crystal; space group; system; lab value; theory; remark; result
InGaAs2; Pmm2; S substituting for As (next to 3 Ga and 1 In), 1 in 12; -; HSE06 hybrid DFT; -; calculated energy gap between occupied and unoccupied states 0.000 eV
Ba4SnP; No. 123; (101) surface plane, film thickness 18.2 Å; -; HISS+SOC; -; DOS near EF (about ±0.2 eV) 0.497 states/eV per atom
InGaSeS; No. 46; -; -; HSE06 hybrid DFT; -; calculated band gap 0.35 eV
LaCrF6; Fm-3m; -; -; HSE12s; -; calculated band gap 7.18 eV
MnPt2Se6; -; neutral antisite Se on the Pt sublattice in a sheet, 27-atom simulation cell, with respect to the elemental phases; -; HSE06 hybrid DFT; doubtful: it includes the strain energy of another functional's geometry; defect formation energy 2.40 eV
InAl2NP2; Imm2; -; -; r2SCAN meta-GGA; -; bulk modulus B 103 GPa
AuAg4; No. 166; -; -; EAM (force field); -; lowest zone-centre optic mode frequency (negative when imaginary) 35.98 cm^-1
TiMoSi4; No. 12; (001) surface plane, film thickness 14.1 Å; -; HSE06 hybrid DFT; -; calculated band gap 0.00 eV
Y3Cu4Si2; No. 12; (001) surface plane, film thickness 7.7 Å; -; MS1; -; work function Φ 3.50 eV
Rh5Pt4; I4/mmm; (001) surface, 7.7 Å film; -; r2SCAN+SOC; -; work function Φ 5.36 eV
CaLaN4; C2; neutral H interstitial, 24-atom cell; -; r2SCAN+SOC; -; DOS near EF (about ±0.4 eV) 0.429 states/eV per atom
Y2Hf2N3; C2/m; neutral Y vacancy, 35-atom cell, from the pure elements; -; HSE06 hybrid DFT; doubtful: it includes the strain energy of another functional's geometry; defect formation energy 3.90 eV
V2Te3; No. 12; freestanding sheet, number of layers: 1; -; DFT-LDA; -; work function Φ 4.84 eV
AuSb; No. 225; neutral antisite Sb on the Au sublattice, 32-atom supercell, Sb-rich conditions; -; AM05; doubtful: it includes the strain energy of another functional's geometry; defect formation energy 0.27 eV
Na3TlI4; No. 65; Te-for-I substitution (next to 5 Na and 1 Tl), with 25% tellurium; -; r2SCAN meta-GGA; -; "unit-cell edge length a 9.678 Å; b-axis lattice constant 13.12 Å; c 4.389 Å; average bond length at the dopant site (6 nearest neighbors) 3.248 Å; ΔV_atom/V_atom -4.513 %"
Rb2Cu2HfTe4; No. 12; (110) surface plane, film thickness 11.9 Å; -; TM; doubtful: it includes the strain energy of another functional's geometry; surface energy γ 0.36 J/m^2
BiSBr; P21/m; sheet, 5 layers; BiSBr (Pnma): smallest direct gap = 2.03 eV (film, photothermal deflection spectroscopy); r2SCAN+D3(BJ); -; calculated minimum vertical band gap 2.120 eV
fcc NpH2; -; (111) surface plane, film thickness 8.9 Å; -; PBEsol+SOC; not the ground state; work function Φ 3.30 eV
InCu3O2; No. 64; (010) surface plane, film thickness 11.0 Å; -; HISS; doubtful: it includes the strain energy of another functional's geometry; surface energy γ 0.13 J/m^2
Ta3V2Pd; No. 65; -; -; HSE06 hybrid DFT; -; DOS near EF (about ±0.4 eV) 0.675 states/eV per atom
Fe6Co; No. 166; (0001) surface plane, film thickness 11.3 Å; -; HISS; doubtful: the cells may be in different spin or electronic states, so their differences needn't come from the stated change; magnetic moment per atom 2.71 μB per atom
SnPb4Se5S; No. 12; -; -; DFT (PBEsol); -; atomic volume 27.7 Å3/atom
Pt5Al; No. 123; neutral Al monovacancy, 54-atom supercell, Al-rich conditions; -; r2SCAN meta-GGA; -; defect formation energy 2.54 eV
Zr4PtCu; No. 123; -; -; r2SCAN meta-GGA; -; DOS near EF (about ±0.4 eV) 0.672 states/eV per atom
IrAgBi2O8; No. 10; neutral O monovacancy (site 2 of 3), 24-atom simulation cell, with respect to the elemental phases; -; r2SCAN meta-GGA; -; defect formation energy 1.46 eV
MnFe2PtNi2; Pmmm; neutral Pt vacancy, 36-atom cell, from the pure elements; -; PET-OMat-S (machine-learned potential); -; defect formation energy 2.06 eV
ZrSi2; No. 15; Li-for-Si substitution (next to 4 Si and 4 Zr), on 1 of 20 sublattice sites; -; DFT (PBEsol); -; DOS near EF (about ±0.4 eV) 0.237 states/eV per atom
CuHg2BSe3S; P1; -; -; r2SCAN meta-GGA; -; "calculated density 7.134 g/cm^3; ⟨dNN⟩ 2.199 Å; mean S NN distance 1.904 Å; mean Se NN distance 2.095 Å"
AsSeCl; P21/m; -; -; HSE06+D3; -; atomic volume 25.3 Å3/atom
In6P2As3Sb; No. 5; neutral antisite In on the As sublattice (site 3 of 3), 36-atom simulation cell, with respect to the elemental phases; -; HSE06 hybrid DFT; doubtful: it includes the strain energy of another functional's geometry; defect formation energy 2.45 eV
FePtPdNi; No. 160; (11-20) surface plane, film thickness 6.7 Å; -; DFT (PBEsol); -; surface energy γ 2.21 J/m^2
Al5As3Sb2; Cm; (010) surface, 6.2 Å film; -; HSE06 hybrid DFT; -; VBM depth below vacuum 5.58 eV